We ran DFT-r2SCAN on monoclinic cesium hydrogen selenate (CsHSeO4) (space group P2_1/c) (remark: without LO-TO splitting) and found that its maximum zone-center phonon frequency (no LO-TO splitting) is 2899 cm^-1.

When YScSe3 (space group Pnma) is calculated with DFT-r2SCAN (remark: without LO-TO splitting), the maximum zone-center phonon frequency (no LO-TO splitting) is 279 cm^-1.

When monoclinic Sr2NbVO6 (space group C2/m) is calculated with r2SCAN+U (remark: without LO-TO splitting), the maximum zone-center phonon frequency (no LO-TO splitting) is 803 cm^-1.

We ran DFT-r2SCAN on trigonal MgAs2O6 (space group P-31m) (remark: without LO-TO splitting) and found that its maximum zone-center phonon frequency (no LO-TO splitting) is 753 cm^-1.

We ran DFT-r2SCAN on EuB4O7 (space group Pmn21) (remark: without LO-TO splitting) and found that its maximum zone-center phonon frequency (no LO-TO splitting) is 1341 cm^-1.

We ran r2SCAN+rVV10 on monoclinic copper germanate (CuGeO3) (space group C2/m) (remark: without LO-TO splitting) and found that its maximum zone-center phonon frequency (no LO-TO splitting) is 806 cm^-1. When CuGeO3 (orthorhombic, Pmma) is measured, the highest zone-centre phonon is 880 cm⁻¹ (powder, 300 K, FT-Raman spectroscopy).

When cubic Ca3Ir4Ge13 (space group Pm-3n) is calculated with DFT-r2SCAN (remark: has imaginary modes; without LO-TO splitting), the maximum zone-center phonon frequency (no LO-TO splitting) is 269 cm^-1.

When tetragonal FeV2O4 (space group I4_1/a) is calculated with r2SCAN+U (remark: without LO-TO splitting), the maximum zone-center phonon frequency (no LO-TO splitting) is 664 cm^-1.

We ran DFT-r2SCAN on tetragonal Lu2CuO4 (space group I4/mmm) (remark: without LO-TO splitting) and found that its maximum zone-center phonon frequency (no LO-TO splitting) is 646 cm^-1.

We ran r2SCAN+rVV10 on monoclinic Cu2CdSnTe3S (space group Cm) (remark: without LO-TO splitting) and found that its maximum zone-center phonon frequency (no LO-TO splitting) is 295 cm^-1.

We ran PBEsol+U on monoclinic Ca2InIrO6 (space group P2_1/c) (remark: without LO-TO splitting) and found that its maximum zone-center phonon frequency (no LO-TO splitting) is 711 cm^-1.

When trigonal Ba2CaTe3 (space group P-3m1) is calculated with r2SCAN+rVV10 (remark: without LO-TO splitting), the maximum zone-center phonon frequency (no LO-TO splitting) is 189 cm^-1.

When YIG (YIG) is calculated with r2SCAN+U (remark: without LO-TO splitting), the maximum zone-center phonon frequency (no LO-TO splitting) is 732 cm^-1. In the lab, it shows a highest zone-centre phonon of 739 cm⁻¹ (single crystal, polarised Raman scattering).

When C18H16MnN5O4 (space group P-1) is calculated with r2SCAN+rVV10 (remark: without LO-TO splitting), the maximum zone-center phonon frequency (no LO-TO splitting) is 3199 cm^-1.

When Ba2Se3 (space group Cmc21) is calculated with r2SCAN+rVV10 (remark: without LO-TO splitting), the maximum zone-center phonon frequency (no LO-TO splitting) is 210 cm^-1.

When hexagonal WMo2S6 (space group P-6m2) is calculated with r2SCAN+rVV10 (remark: without LO-TO splitting), the maximum zone-center phonon frequency (no LO-TO splitting) is 473 cm^-1.

When triclinic FeSc2VO6 (space group P1) is calculated with r2SCAN+U (remark: without LO-TO splitting), the maximum zone-center phonon frequency (no LO-TO splitting) is 672 cm^-1.

We ran DFT-r2SCAN on Ag2CdGeS4 (space group I-42m) (remark: without LO-TO splitting) and found that its maximum zone-center phonon frequency (no LO-TO splitting) is 372 cm^-1.

We ran DFT-r2SCAN on TeSO4 (space group Cc) (remark: without LO-TO splitting) and found that its maximum zone-center phonon frequency (no LO-TO splitting) is 1028 cm^-1.

When Mn3Ir (space group P63/mmc) is calculated with DFT-r2SCAN (remark: without LO-TO splitting), the maximum zone-center phonon frequency (no LO-TO splitting) is 271 cm^-1.

When triclinic neodymium orthoborate is calculated with DFT-r2SCAN (remark: without LO-TO splitting), the maximum zone-center phonon frequency (no LO-TO splitting) is 1336 cm^-1.

We ran r2SCAN+U on monoclinic ZnVO(SeO3)2 (space group P2_1/c) (remark: without LO-TO splitting) and found that its maximum zone-center phonon frequency (no LO-TO splitting) is 1016 cm^-1.

We ran DFT-r2SCAN on HP2-SiS2 (space group P21/c) (remark: without LO-TO splitting) and found that its maximum zone-center phonon frequency (no LO-TO splitting) is 615 cm^-1. When SiS2 (bulk chain structure of edge-sharing tetrahedra, Ibam) is measured, the highest zone-centre phonon is 630 cm⁻¹ (Raman).

When monoclinic barium aluminosilicate (BaAl2Si2O8) (space group C2/c) is calculated with DFT-r2SCAN (remark: without LO-TO splitting), the maximum zone-center phonon frequency (no LO-TO splitting) is 1103 cm^-1.